In2GaAlO6 (Cm, no. 8) (+4.5% equibiaxial strain in (001)) was studied in MACE-MPA-0 (machine-learned potential), where its cell volume per atom equals 12.7 A^3/atom. In the lab, Se (P3121) at ambient pressure shows a volume of 27.26 Å³/atom (diffraction). trigonal selenium (P3221, no. 154) (1 GPa) was studied in PBE+D3(BJ), where its cell volume per atom equals 23.4 A^3/atom. Measurements on MgS (Fm-3m) at ambient pressure find a volume of 17.61 Å³/atom (diffraction). Within GGA-PBEsol, magnesium sulfide (P63mc, no. 186) (12 GPa) is found to have a cell volume per atom of 19.4 A^3/atom. Experimentally, BiCrO3 (C2/c) has a volume of 11.77 Å³/atom (80 K, diffraction). Within PBE+U, bismuth chromite (Pnma, no. 62) is found to have a cell volume per atom of 12.1 A^3/atom. Within rev-vdW-DF2, AuTlI4 (P21/c, no. 14) is found to have a cell volume per atom of 39.8 A^3/atom. Within GGA-PBEsol, Ir4Ni4Ge3Si5 (Pm) is found to have a cell volume per atom of 13.6 A^3/atom. Experiment gives MgTa2O6 (P42/mnm) a volume of 11.38 Å³/atom (diffraction). MgTa2O6 (P42/mnm) was studied in PET-MAD-S 1.6 (machine-learned potential), where its cell volume per atom equals 11.4 A^3/atom. When MgSiO3 (Pbca) is measured, the volume is 10.40 Å³/atom (diffraction). Within GGA-PBE, high-temperature clinoenstatite (magnesium metasilicate) (C2/c, no. 15) is found to have a cell volume per atom of 11.1 A^3/atom. Within SevenNet-0 (machine-learned potential), Co4NiSi10 (Immm, no. 71) (4 GPa) is found to have a cell volume per atom of 12.6 A^3/atom. Bi2Sb2S3Se3 (R3m, no. 160) (3 GPa) was studied in optB88-vdW, where its cell volume per atom equals 25.9 A^3/atom. Within MACE-MPA-0 (machine-learned potential), Si2GeSn (P3m1) (+1.5% uniaxial strain along [0001]) is found to have a cell volume per atom of 24.8 A^3/atom. Within r²SCAN, tungsten triselenide (P4/nmm, no. 129) is found to have a cell volume per atom of 34.9 A^3/atom. Within PET-OMat-S (machine-learned potential), GeSi2O6 (C222, no. 21) (9 GPa) is found to have a cell volume per atom of 13.8 A^3/atom. CdZn3Se2Te2 (Pm, no. 6) was studied in GGA-PBEsol, where its cell volume per atom equals 26.4 A^3/atom. Experiment gives CsBe2BO3F2 (R32) at ambient pressure a volume of 13.58 Å³/atom (293 K, diffraction). Within PET-OMat-S (machine-learned potential), CsBe2BO3F2 (R32, no. 155) (5 GPa) is found to have a cell volume per atom of 12.6 A^3/atom. Within GGA-PBEsol, SrTiZn4Sb4 (P2/m, no. 10) is found to have a cell volume per atom of 22.3 A^3/atom.